Formula & Symmetry & Case & measured & Method & Remark & Result \\
\hline
rutile tantalum(IV) oxide & - & - & TaO2 (I41/a): volume 11.31 Å³/atom (diffraction) & MACE-MPA-0 (machine-learned potential) & - & atomic volume 12.0 Å^3/atom \\
PdSiAs & F$\bar{4}$3m, cubic & - & - & r2SCAN meta-GGA & - & density of electronic states g(E) within roughly 0.2 eV on either side of the Fermi level 0.500 states/eV per atom; average electron speed at the Fermi level 7.207 10⁵ m/s \\
magnesium manganese oxide Mg$_{3}$MnO$_{4}$ & Pm$\bar{3}$m, cubic & +2% (001) biaxial strain & - & DFT (PBEsol) & - & net magnetization 0.00 μB/atom \\
ordered HgSnSTe$_{0.5}$Se$_{0.5}$ & Pmm2, orthorhombic & - & - & DFT (PBE) & - & calculated electronic band gap 0.00 eV \\
SrNi2Ga9 & P6/mmm & - & - & DFT (PBE) & - & net magnetization 0.00 μB/atom \\
magnesium lead zirconium sulfide MgPbZr$_{2}$S$_{6}$ & Pmm2, orthorhombic & +1% (100) biaxial strain & - & PET-OMAD-S (machine-learned potential) & - & atomic volume 27.5 Å^3/atom \\
SnS (stannous sulfide) & - & 2D form & - & revPBE & - & ionisation energy 4.35 eV \\
Ru-Pt compound Ru$_{9}$Pt & P$\bar{6}$m2, hexagonal & -1.5% (10$\bar{1}$0) biaxial strain & - & r2SCAN meta-GGA & doubtful & E$_{strain}$ 13.00 meV/atom \\
strontium magnesium selenide SrMgSe$_{2}$ & P4/mmm, tetragonal & - & - & GW (G0W0 from PBE) & - & calculated electronic band gap 1.67 eV \\
tantalum molybdenum sulfide TaMo$_{3}$S$_{8}$ & Pmm2, orthorhombic & -1.6% [001] uniaxial strain & - & r2SCAN+D3(BJ) & - & atomic volume 18.0 Å^3/atom \\
Ba2ZrPbO6 & Amm2 & on the lattice of Ba2ZrTiO6 & - & DFT (PBEsol) & - & mean nearest-neighbour (NN) spacing 2.210 angstrom; mean Pb-site bond distance (CN = 4) 2.065 angstrom \\
rutile-type silicon(IV) oxide & - & +1.2% [110] uniaxial strain & unstrained SiO2 (P42/mnm): optical gap 8.75 eV (single crystal, 290 K, optical absorption threshold) & GW (G0W0 from PBE) & - & calculated electronic band gap 7.66 eV \\
vanadium tin selenide VSnSe$_{4}$ & P$\bar{3}$m1, trigonal & -1.2% (0001) biaxial strain & - & PBE+D3(BJ) & - & out-of-plane strain normal to (0001) 1.270 % \\
Pd$_{2}$Si (dipalladium silicide) & P6$_{3}$/mmc, hexagonal & - & Pd2Si (P-62m): volume 13.94 Å³/atom (diffraction) & r2SCAN meta-GGA & - & atomic volume 14.2 Å^3/atom \\
vacancy-ordered double perovskite cesium hexachlorotellurate(IV) & - & -1% (001) biaxial strain & unstrained Cs2TeCl6 (Fm-3m): volume 31.69 Å³/atom (diffraction) & CHGNet 0.3.0 (machine-learned potential) & - & atomic volume 35.1 Å^3/atom \\
AlBNP & P3m1, trigonal & lattice fixed to that of GaBNP & - & DFT-LDA & - & lowest optical-branch frequency at the BZ center (negative for an imaginary mode) 182.8 cm⁻¹ \\